Q: What does DFT-PBEsol give for ScLa5O9 (Cm, No. 8) (remark: doubtful)?
A: The hole mass (harmonic mean over directions) is 3.559 m_e.

Task: estimate the DFT-r2SCAN result for V3GeN (Cmcm, No. 63) (under 10 GPa).
Answer: lattice constant a 2.985 Å, lattice constant b 9.803 Å, lattice constant c 7.667 Å, density 7.089 g/cm³, mean distance to the nearest neighbour 2.076 Å and shortest distance from Ge to its first shell of neighbours 2.502 Å

Q: What does DFT-PBEsol give for ordered W0.25Mo0.75 (P2/m, No. 10)?
A: The density of states within about 0.2 eV of the Fermi level is 0.569 states/eV per atom and the mean Fermi velocity is 7.133 10⁵ m/s.

Q: What does PBE+D3(BJ) give for Be2PI (P3m1, No. 156) (lattice parameters set to Be2AsI values)?
A: The elastic constant C33 is 28.76 GPa, the elastic constant C44 is 9.57 GPa, the Poisson's ratio (Hill average) is 0.184, the longitudinal speed of sound in a polycrystal is 4.085 km/s, the transverse speed of sound in a polycrystal is 2.542 km/s and the elastic Debye temperature is 302.1 K.

Q: What does DFT-r2SCAN give for BAl3N4 (P-43m)?
A: The computed smallest direct gap is 3.997 eV.

Q: What does DFT-PBEsol give for rock-salt VC (+1.6% (001) biaxial strain, out-of-plane dimension fixed)?
A: The density of states within about 0.2 eV of the Fermi level is 0.578 states/eV per atom, the mean Fermi velocity is 4.574 10⁵ m/s, the energy relative to the unstrained cell is 10.25 meV/atom and the mean in-plane stress, positive in tension is 12.12 GPa.

Q: What does DFT-r2SCAN give for ZrAl2SrO6 (P4/mmm, No. 123) (under 2 GPa)?
A: The hole mass (harmonic mean over directions) is 0.806 m_e.

Q: What does SevenNet-0 (machine-learned potential) give for Al3In2Y3N8 (Cm, No. 8) (under biaxial strain of -1.6% in the (001) plane)?
A: The volume is 12 Å³/atom.

Task: estimate the PET-MAD-S 1.6 (machine-learned potential) result for cubic AlKO2.
Answer: volume 16 Å³/atom
In the lab, AlKO2 (Pbca) shows a volume of 14.35 Å³/atom (diffraction).

Q: What does DFT-PBE give for Ni5PdFeMn (Amm2, No. 38) (under biaxial strain of -1.5% in the (001) plane)?
A: The computed band gap is 0.0 eV.

Q: What does PET-OMat-S (machine-learned potential) give for GeSi2N4 (P21/m) (-2% biaxial strain in the (001) plane)?
A: The volume is 11 Å³/atom.

Q: What does DFT-PBEsol give for Al2S3 (Cc) (-4.5% biaxial strain in the (001) plane, other dimensions held) (remark: doubtful)?
A: The hole mass (harmonic mean over directions) is 0.905 m_e.

Q: What does DFT-PBE give for RuSrO3 (Imma, No. 74)?
A: The net magnetic moment is 0.4 μB/atom.
In the lab, RuSrO3 (Pnma) shows a net moment of 0.324 μB/atom (roughly, extrapolated to 0 K, by SQUID magnetometry, on a single crystal).

Task: estimate the MACE-MPA-0 (machine-learned potential) result for diamond-cubic Ge (Fd-3m).
Answer: volume 23 Å³/atom
Measurements on it find a volume of 22.64 Å³/atom (298 K, diffraction).

Task: estimate the DFT-PBEsol result for Pt2KS3 (R-3m, No. 166) (remark: without LO-TO splitting).
Answer: highest zone-center phonon frequency 356 cm-1

Q: What does DFT-PBEsol give for AlGa4InN6 (Cm, No. 8) (under biaxial strain of -1% in the (010) plane)?
A: The longest distance from Ga to its first shell of neighbours is 1.990 Å and the strain normal to the (010) plane is 0.711 %.

Task: estimate the HSE06@PBE result for PbAs2CSe5 (P3m1, No. 156).
Answer: computed smallest direct gap 0.344 eV

Task: estimate the PET-OMat-S (machine-learned potential) result for ordered Ga0.75Al0.25P (Amm2, No. 38) (under biaxial strain of -0.75% in the (001) plane).
Answer: energy relative to the unstrained cell 0.964 meV/atom and mean in-plane stress, positive in tension -0.994 GPa

Q: What does DFT-PBE give for RuCo2Si6 (P-3m1) (at 5 GPa)?
A: The computed band gap is 0.0 eV.

Q: What does PET-MAD-S 1.6 (machine-learned potential) give for rutile-type RuO2?
A: The shear modulus (Hill average) is 108.6 GPa, the Young's modulus (Hill average) is 283.8 GPa, the elastic constant C11 is 292.3 GPa, the elastic constant C12 is 221.8 GPa, the elastic constant C13 is 173.1 GPa and the elastic constant C33 is 514.8 GPa.

Q: What does DFT-PBEsol give for ordered In0.75Al0.25Sb0.5As0.5 (C2, No. 5) (under biaxial strain of -0.8% in the (100) plane)?
A: The volume is 29 Å³/atom.

Q: What does DFT (LDA) give for an atomically thin sheet of MoSSe (remark: doubtful: it includes the strain energy of another functional's geometry)?
A: The formation energy is -0.9 eV/atom.

Q: What does DFT-PBEsol give for ScY2AlN4 (P-42m) (remark: doubtful)?
A: The mean electronic relative permittivity is 6.720.

Task: estimate the DFT-PBEsol result for ordered Mg0.5Zn0.5O (P3m1, No. 156).
Answer: shear modulus (Hill average) 43.16 GPa, Young's modulus (Hill average) 116.8 GPa and energy relative to the Pmm2 structure -19.59 meV/atom